RhSBr [Pmmn] by rev-vdW-DF2 -> formation energy per atom -0.48 eV per atom
Ba1 Nb1 O6 Rb1 Sn1 [P4/nmm] by r2SCAN -> shear modulus G 106 GPa, Young modulus 264 GPa
N9 Sn3 V1 Zn5 [P2_1] by HSE06 -> calculated direct band gap 2.21 eV
Al4 Fe3 N16 Ti9 [P3m1] by r2SCAN -> formation energy per atom -1.50 eV per atom
TiO2-OI by HSE06, on the structure from r²SCAN -> electronic contribution to the relative permittivity at the HSE06 level 6.26 [experimental value: TiO2 (P42/mnm): electronic permittivity = 6.34 (average over crystal directions)]
Be2 Ge5 N8 [P2_1/m] by r2SCAN -> formation energy per atom -0.42 eV per atom
N-phase NaNbO3 by r²SCANh -> calculated direct band gap 4.19 eV, calculated density 4.58 g/cm³, E_hull (compound itself excluded from the hull) -51 meV atom⁻¹ [experimental value: NaNbO3 (Pbcm): smallest direct gap = 4.45 eV (295 K, spectroscopic ellipsometry); NaNbO3 (orthorhombic, Pbcm): density = 4.55 g/cm³]
α-SmB3O6 by r2SCAN -> formation energy per atom -2.96 eV per atom
ordered Ge0.25Si0.75C [Pmc2_1], (120) facet by r2SCAN -> surface energy σ 2.44 J m⁻²
Sc1 Se1 Si1 [P4/nmm] by r2SCAN -> average volume per atom 18.8 Å³ per atom
N2 Sc1 Zr1 [P4/mmm] by linear response in r²SCAN -> electron-phonon coupling constant λ 0.54
Cs3YBi2 [Ibam] by r2SCAN -> net spin moment 0.00 μB/atom
Al7 O23 P5 [P1] by r²SCAN, of the electrons alone, at long wavelengths -> linear birefringence 0.010, refractive index 1.502
In1 Ir4 Sc3 [Im-3m], (211) facet by r2SCAN -> workfunction 4.05 eV
Ta2WB2 [P4/mbm] by r2SCAN -> calculated bandgap 0.00 eV
HfTi4N5 [I4/mmm] by r2SCAN -> net spin moment 0.00 μB/atom
Be1 Mg1 S2 [I-42d] by r2SCAN -> shear modulus G 36 GPa, Young modulus 93 GPa
Al1 Au2 In1 Te4 [I-4] by r²SCAN+rVV10 -> calculated density 6.98 g/cm³, E_hull (compound itself excluded from the hull) 46 meV atom⁻¹, atomization energy per atom 3.27 eV per atom
Mo3 Ta1 [Immm] by r2SCAN -> calculated density 12.05 g/cm³, E_hull (compound itself excluded from the hull) 10 meV atom⁻¹, atomization energy per atom 6.34 eV per atom, total DOS at the Fermi energy 0.43 per eV per atom
In1 Se4 Tl3 [I-42m], temperature: 300 by r²SCAN+rVV10 -> phonon thermal conductivity κ_ph in the direction where it is highest, from the Boltzmann equation with r2SCAN at 300 K 0.96 W m⁻¹ K⁻¹, r2SCAN-BTE orientationally averaged lattice thermal conductivity at 300 K in the isotopically pure limit 0.54 W m⁻¹ K⁻¹, r2SCAN BTE 4ph share of heat-carrying phonon scattering at T = 300 K 34.9 %, phonon MFP at 50% of cumulative κ_L at 300 K from the Boltzmann transport equation with r2SCAN 3.5 nm, a-axis lattice thermal conductivity at 300 K (r2SCAN, phonon BTE) 0.33 W m⁻¹ K⁻¹, r2SCAN lattice thermal conductivity κ_L in the b direction at 300 K from the phonon Boltzmann equation 0.33 W m⁻¹ K⁻¹
Pt5 Si3 [Pbam], (100) facet by r2SCAN -> workfunction 4.94 eV
ordered MnGe0.5Si0.5 [P2_1] by r2SCAN -> highest magnetic moment on any atom 2.38 μB, magnetization 0.98 T, spin polarization ratio at the Fermi energy (absolute value) 32 %, ferromagnetic stabilization energy relative to the lowest competing magnetic order 28 meV per magnetic atom [experimental value: MnGe0.5Si0.5 (alloy, B20 cubic chiral, P213): saturation moment per atom = 0.5 μB (high-field magnetization)]
O3 Sb1 Sc1 [R-3], start: r²SCAN, carriers: holes by G0W0 from r²SCAN -> G0W0 hole effective mass along the lightest direction 1.46 m₀, G0W0 hole effective mass along the heaviest direction 1.56 m₀, assured hole DOS mass m_dh from single-shot GW 1.65 m₀, N_v*K* (holes, G_0W_0) 1.1, assured N_v*K* for holes from single-shot GW 1.1
Cd1 In1 P1 S1 [P3m1] by r2SCAN -> net spin moment 0.00 μB/atom